ordered W0.5Mo0.5 (Cmmm, #65), (010) in-plane biaxial strain of -0.75% by GGA-PBE => computed band gap E_g 0.00 eV
Al3P2Sb (P3m1) by DFT-LDA => computed band gap E_g 0.23 eV
SrAl2HfO6 (R32) by r2SCAN+rVV10 => computed band gap E_g 4.37 eV
ordered Sn0.25Si0.75C (P3m1, #156) by GW (G0W0 from PBE) => computed band gap E_g 1.77 eV
Cs2FeCdC6N6 (Fm-3m), -1.2% biaxial strain in the (001) plane by GGA-PBE => computed band gap E_g 4.12 eV
Sb2SeTe2, sheet, +1% biaxial strain in its plane by HSE06@PBE (remark: doubtful: the step to a band edge, which was taken from another method's bands, may not hold here) => computed band gap E_g 1.12 eV
ZnC2S4 (P21/c, #14) by rev-vdW-DF2 => computed band gap E_g 0.00 eV
Na3BN2 (P21/c) by GGA-PBEsol => computed band gap E_g 1.68 eV
HfO2 (Pca21), +3% biaxial strain in the (001) plane by GW (G0W0 from PBEsol) => computed band gap E_g 6.11 eV; vs lab value: unstrained HfO2 (monoclinic, P21/c): band gap = 5.7 eV
Sn2La3Ca3 (Pmmm, #47), (001) in-plane biaxial strain of -4.5% by PBE+D3(BJ) => computed band gap E_g 0.00 eV
AgO4I (I-42m, #121), (001) in-plane biaxial strain of +1% by DFT-LDA => computed band gap E_g 0.16 eV; vs lab value: unstrained AgO4I (I41/a): optical gap = 1.69 eV (powder, direct, UV-vis diffuse reflectance)
ordered In0.5Ga0.5N (Cm, #8), +5.4% shear, axes [100] and [010] by GGA-PBEsol => computed band gap E_g 0.33 eV; vs lab value: In0.5Ga0.5N (alloy, wurtzite, P63mc): band gap = 1.75 eV (film, 295 K, optical absorption)
ordered Ge1.5Si1.5N4 (Pm, #6), (100) in-plane biaxial strain of +1.2% by HSE06@PBE => computed band gap E_g 4.25 eV
Nb3Zr2CN4 (Immm, #71) by GGA-PBEsol => computed band gap E_g 0.00 eV
ReSSe (P63mc, #186), external pressure of 4 GPa by PBE+D3(BJ) => computed band gap E_g 0.00 eV; vs lab value: ReSSe (alloy, P-1) at ambient pressure: optical gap = 1.39 eV (exciton peak in optical absorption)
YTaO4 (P-4m2) by GW (G0W0 from PBE) => computed band gap E_g 3.64 eV; vs lab value: YTaO4 (phase not stated): optical gap = 5.0 eV (luminescence excitation spectrum)
MgCu2VO4 (P-6m2), -1.5% biaxial strain in the (0001) plane by GGA-PBE => computed band gap E_g 0.00 eV
TiO2 (P42/nmc, #137), constrained to the HfO2 lattice by r2SCANh => computed band gap E_g 3.00 eV; vs lab value: unstrained TiO2 (phase not stated): band gap = 3.2 eV (bulk)
GaInCu2S4 (I-4, #82) by DFT-LDA => computed band gap E_g 0.38 eV
ScGaB2N4 (Cm, #8), constrained to the GaAlB2N4 lattice by PBE0 => computed band gap E_g 4.68 eV
Ga3InSeS3 (P3m1, #156), (0001) in-plane biaxial strain of +0.8% by optB88-vdW => computed band gap E_g 0.64 eV
Sn2Cs2Cl3Br3 (P-4m2, #115), [100] axis strained uniaxially by +1.2% by HSE06@PBE => computed band gap E_g 1.41 eV; vs lab value: unstrained CsSnCl1.5Br1.5 (alloy, Pm-3m): band gap = 2.26 eV (diffuse reflectance)
GaIn5Se6, nanosheet by GGA-PBEsol => computed band gap E_g 1.64 eV
HfSrC3N6 (R3, #146), +1.5% shear, axes [0001] and [1-100] by PBE0@PBE => computed band gap E_g 5.69 eV